PBEsol run on Nb3W5 [C2] finished: V/N = 16 Å³ per atom
HSE06 run on LaHgSi [P63/mmc] finished: V/N = 25 Å³ per atom
Stillinger-Weber (force field) run on Cd2ZnTe3 [P3m1, No. 156] finished: V/N = 32 Å³ per atom
SevenNet-0+D3(BJ) (machine-learned potential) run on Rb2CaMgF6 [Fm-3m, No. 225], pressurized to 3 GPa finished: V/N = 15 Å³ per atom
HSE06 run on ZrAgSn [P63mc] finished: V/N = 21 Å³ per atom
r²SCAN50 run on Al5P3Sb2 [R3m, No. 160] finished: V/N = 23 Å³ per atom
r2SCAN run on MgAs2 [I4122] finished: V/N = 24 Å³ per atom
r²SCAN-L run on ZnPd2In [Fm-3m] finished: V/N = 16 Å³ per atom
PET-OMAD-S (machine-learned potential) run on Cd3In [Pm-3m] finished: V/N = 22 Å³ per atom
PBEsol0+SOC run on SrCaSc2P2O2 [Pm, No. 6] finished: V/N = 22 Å³ per atom
PBEsol run on Sc6Al2CN [Fm-3m, No. 225] finished: V/N = 17 Å³ per atom
r2SCAN run on AgLaSn [P4/nmm, No. 129] finished: V/N = 27 Å³ per atom
r²SCAN+SOC run on BaCa2Pb3S6 [C2/m] finished: V/N = 27 Å³ per atom
LDA run on AgAsCO [P2_1/m, No. 11] finished: V/N = 19 Å³ per atom
BEEF-vdW run on BeZn4S5 [I-4m2], +2.4% biaxial strain in the (001) plane finished: V/N = 20 Å³ per atom
MACE-MPA-0 (machine-learned potential) run on Al4AsSb3 [Pmm2, No. 25] finished: V/N = 28 Å³ per atom
rVV10 run on GeBiTe2Se [C2, No. 5], (001) biaxial strain, ε = +0.5% finished: V/N = 33 Å³ per atom
HSE06+D3(BJ) run on cinnabar-type mercuric oxide, (11-20) biaxial strain, ε = +3% finished: V/N = 17 Å³ per atom; vs experiment: unstrained HgO (Imm2): volume 16.13 Å³/atom (diffraction)
MACE-MPA-0 (machine-learned potential) run on BaPdGe3 [I4mm] finished: V/N = 23 Å³ per atom
PBEsol run on TaPt2 [Cmcm, No. 63] finished: V/N = 16 Å³ per atom; vs experiment: volume 15.90 Å³/atom (diffraction)
r2SCAN run on chalcopyrite ZnSiSb2 finished: V/N = 27 Å³ per atom
PET-OMAD-S (machine-learned potential) run on Sc3GaN4 [Cmmm, No. 65] finished: V/N = 11 Å³ per atom
r2SCAN run on TiZn2Si [P4/mmm, No. 123], (001) biaxial strain, ε = +1% finished: V/N = 14 Å³ per atom
LDA run on CB4Cl6O [R3m, No. 160] finished: V/N = 18 Å³ per atom; vs experiment: volume 22.69 Å³/atom (292 K, diffraction)